First-principles data

Compound	Space group	Case	Theory	Result	experiment
La2ScSi2	P4/mbm	-	r²SCAN+rVV10	modulus of rigidity (G) 49 GPa; tensile modulus 120 GPa	-
α-Ta5Si3	I4/mcm	-	r²SCAN	volume 15.8 A^3/atom	volume 15.76 Å³/atom (diffraction)
trimanganese silicide	I4/mmm	-	r²SCAN	bulk modulus B 151 GPa	-
CdZnGe2As4	I-4	-	r²SCAN	principal component of the electric field gradient at the arsenic nucleus -17.99 10²¹ V/m²; EFG asymmetry parameter η at As 0.74; ⁷⁵As NQR frequency 73.6 MHz; ⁷⁵As quadrupole coupling constant 135.3 MHz	-
RbNaTe	P4/nmm	-	r²SCAN+rVV10	lattice thermal conductivity κ<sub>a</sub> at 300 K from r2SCAN BTE calculations 2.14 W/(m·K); BTE-calculated b-direction phonon thermal conductivity κ<sub>ph</sub> at 300 K in r2SCAN 2.14 W/(m·K); κ<sub>L</sub> along c at 300 K (r2SCAN-BTE) 1.39 W/(m·K); phonon mean free path at 50% cumulative lattice thermal conductivity at 300 K (BTE, r2SCAN) 18.0 nm; directionally averaged lattice thermal conductivity κ<sub>l</sub> at 300 K for a monoisotopic composition (Peierls–Boltzmann equation, r2SCAN) 1.91 W/(m·K); τ<sub>4ph</sub>⁻¹/τ<sub>tot</sub>⁻¹ for heat-carrying modes (r2SCAN-BTE, T = 300 K) 23.0 %	-
ZnNiY<sub>2</sub>	Amm2	-	r²SCAN, at 300 K with vibrations	vibrationally corrected r²SCAN volume at 300 K 22.01 A^3/atom	-
Ti<sub>7</sub>Ge<sub>3</sub>O<sub>20</sub>	Cmmm	-	HSE06	computed bandgap energy 3.04 eV	-
ScHo<sub>3</sub>O<sub>6</sub>	R-3	-	Boltzmann equation in r²SCAN	relative coherence contribution to the lattice thermal conductivity at 300 K (BTE, r2SCAN) 2.97 %; κ<sub>L</sub> anisotropy (max/min) at 300 K from the r²SCAN phonon BTE 1.14; lattice thermal conductivity along the least conductive direction at 300 K (BTE, r2SCAN) 11.36 W/(m·K); average relative linewidth ⟨Γ/ω⟩ at 300 K from the r2SCAN phonon Boltzmann equation 1.45 %; avg. lattice thermal conductivity (LTC) at 300 K with the r2SCAN meta-GGA 12.43 W/(m·K)	-
ScAlCO	P63mc	-	r²SCAN	D<sub>calc</sub> 3.58 g/cm^3; energy relative to competing phases -36 meV atom⁻¹; atomization energy per atom 6.45 eV atom⁻¹	-
Ta<sub>2</sub>ZrC<sub>3</sub>	Immm	(010) facet	r²SCAN	WF 3.32 eV	-
PaZrTc2	Fm-3m	-	r²SCAN	bandwidth of hyperbolic dispersion 0.00 eV; chroma 1; CIE 1976 lightness (L*) 82.1; CIE a* -1; CIELAB yellow-blue coordinate b* -1; minimum plasma energy over polarizations 5.51 eV	-
TiV2C3	C2/m	-	r²SCAN	phonon-limited resistivity at 300 K along the most conductive direction (r2SCAN, with any spin-orbit correction) 32.83 micro-ohm cm	-
AuNa<sub>2</sub>Sb	Cmcm	temperature: 600, bands: hse06	Boltzmann transport at a constant relaxation time (r²SCAN's bands fitted to HSE06's, with spin-orbit coupling)	S (undoped, T = 600 K) -199 μV/K	-
AlCd<sub>2</sub>AgS<sub>4</sub>	Pmn2<sub>1</sub>	-	r²SCAN	modulus of rigidity (G) 19 GPa; tensile modulus 51 GPa	-
Bi<sub>3</sub>Sc<sub>4</sub>Se	R-3m	-	r²SCAN, from the optical spectrum	Drude plasma frequency 2.66 eV	-
cubic silver molybdate	-	-	DD-r²SCANH with spin-orbit coupling	DD-r2SCANH minimum direct gap minus fundamental gap 0.00 eV	-